Calculated properties

Compound; Symmetry; Case; measured; Functional; Remark; Compression modulus [GPa]
B2NP; P3m1; -; -; GFN1-xTB (tight binding); -; 218
fcc Co; -; -; bulk modulus = 187 GPa (fcc); DFT (PBE); -; 207
AlCN2; P6_3/mmc; -; -; PET-OMAD-S (machine-learned potential); -; 193
CsFGeI2; P4/mmm; -; -; r2SCAN meta-GGA; -; 28
COZr2; P4/mmm; -; -; MACE-MPA-0 (machine-learned potential); -; 252
CCr3N3Zr; P3m1; -; -; PET-OMat-S (machine-learned potential); -; 244
BKLi2N2; I4/mmm; -; -; PET-MAD-S 1.6 (machine-learned potential); -; 61
Fe2IrNi3Pd2; Pmm2; -; -; PET-OMat-S (machine-learned potential); -; 121
GeHfO4; Pnc2; -; GeHfO4 (I41/a): bulk modulus = 242 GPa (high-pressure angle-dispersive powder X-ray diffraction); SevenNet-0 (machine-learned potential); doubtful: the cell is unstable against strain in DFT; 171
AsLa; Fm-3m; cell parameters taken from LaSb; -; PBE+D4; -; 34
rock-salt SbSn; -; -; -; optB86b-vdW; -; 55
rock-salt CrN; Fm-3m; -; bulk modulus = 257 GPa (powder, 300 K, synchrotron X-ray diffraction in a large-volume press); PET-OMat-S (machine-learned potential); not the ground state; 200
NbO6RuSr2; P4/mmm; -; -; SevenNet-0 (machine-learned potential); -; 158
CoCu; P6_3/mmc; -; -; SevenNet-0 (machine-learned potential); -; 149
Ge7Si5; P3m1; -; -; SevenNet-l3i5 (machine-learned potential); -; 69
TaWAl6; P4/mmm; -; -; DFT (PBEsol); -; 146
CoLa2O6Si; P4/mmm; -; -; MACE-MPA-0 (machine-learned potential); -; 162
TaNbO4; Pmmm; -; -; DFT (PBEsol); -; 262
AlC2Nb; P3m1; -; -; PET-OMat-S (machine-learned potential); -; 183
La3Pb; Pm-3m; -; -; r2SCAN meta-GGA; -; 42
As2B2In2PSb; Pmm2; -; -; PET-OMat-S (machine-learned potential); -; 72
half-Heusler PdSbY; -; -; -; SevenNet-l3i5+D3(BJ) (machine-learned potential); -; 92
zinc-blende CdS; F-43m; -; CdS (wurtzite, P63mc): bulk modulus = 62 GPa (298 K); DFT (PBE); -; 54
CHf2N; P4/mmm; -; -; DFT (PBE); -; 251